{"formula": "ordered Mg0.4Cd0.2Zn0.4Se", "sg": "Imm2", "xc": "PBEsol", "remark": "without LO-TO splitting", "highest Γ-point phonon frequency [cm-1]": 330}
{"formula": "ordered HfS0.5Se1.5", "sg": "P3m1", "case": "biaxial ε∥ = -0.5%, (0001) plane", "xc": "MACE-MPA-0+D3(BJ) (machine-learned potential)", "remark": "without LO-TO splitting", "highest Γ-point phonon frequency [cm-1]": 307}
{"formula": "NbWS4 (niobium tungsten sulfide)", "case": "two-dimensional (2D) nanosheet", "xc": "PBE", "remark": "without LO-TO splitting", "highest Γ-point phonon frequency [cm-1]": 390}
{"formula": "alpha-SnO", "sg": "P4/nmm", "case": "+1.6% (100) biaxial strain, out-of-plane dimension fixed", "xc": "PBE+D3(BJ)", "remark": "without LO-TO splitting", "highest Γ-point phonon frequency [cm-1]": 435}
{"formula": "ScBiSe2Te", "case": "two-dimensional (2D) nanosheet", "xc": "LDA", "remark": "without LO-TO splitting", "highest Γ-point phonon frequency [cm-1]": 257}
{"formula": "Gd-La-Pt compound GdLaPt4", "sg": "F-43m", "xc": "PET-OMat-S (machine-learned potential)", "remark": "without LO-TO splitting", "highest Γ-point phonon frequency [cm-1]": 202}
{"formula": "rutile HfO2", "case": "+1% strain applied along the [110] axis", "lab value": "unstrained HfO2 (P21/c): highest zone-centre phonon 773 cm⁻¹ (Raman scattering)", "xc": "PBEsol", "remark": "without LO-TO splitting", "highest Γ-point phonon frequency [cm-1]": 790}
{"formula": "ordered Ba0.5Sr0.5ZrO3", "sg": "Amm2", "xc": "MACE-MPA-0 (machine-learned potential)", "remark": "without LO-TO splitting", "highest Γ-point phonon frequency [cm-1]": 727}
{"formula": "delafossite AgAlO2", "sg": "R-3m", "lab value": "highest zone-centre phonon 711 cm⁻¹ (3-layer polytype, powder, Raman)", "xc": "SevenNet-0 (machine-learned potential)", "remark": "without LO-TO splitting", "highest Γ-point phonon frequency [cm-1]": 629}
{"formula": "GeSnO4", "sg": "Cmmm", "case": "+3% uniaxial strain along [010]", "xc": "LDA", "remark": "without LO-TO splitting", "highest Γ-point phonon frequency [cm-1]": 762}
{"formula": "L10 NiFe", "xc": "PBE", "remark": "without LO-TO splitting", "highest Γ-point phonon frequency [cm-1]": 285}
{"formula": "ordered Hf0.6Zr0.4N", "sg": "R-3m", "xc": "MACE-MPA-0 (machine-learned potential)", "remark": "without LO-TO splitting", "highest Γ-point phonon frequency [cm-1]": 476}
{"formula": "Sc2GeSiO7", "sg": "Cm", "xc": "MACE-MPA-0 (machine-learned potential)", "remark": "without LO-TO splitting", "highest Γ-point phonon frequency [cm-1]": 1013}
{"formula": "Ga4NP3", "sg": "P-4m2", "xc": "PET-OMAD-S (machine-learned potential)", "remark": "without LO-TO splitting", "highest Γ-point phonon frequency [cm-1]": 472}
{"formula": "HfTaC2 (hafnium tantalum carbide)", "sg": "P4/mmm", "xc": "PET-OMAD-S (machine-learned potential)", "remark": "without LO-TO splitting", "highest Γ-point phonon frequency [cm-1]": 633}
{"formula": "4H-Ge", "sg": "P63/mmc", "case": "+2% biaxial strain in the (0001) plane, other dimensions held", "lab value": "unstrained Ge (Fd-3m): highest zone-centre phonon 301 cm⁻¹ (Raman spectroscopy)", "xc": "PET-OMAD-S (machine-learned potential)", "remark": "without LO-TO splitting", "highest Γ-point phonon frequency [cm-1]": 272}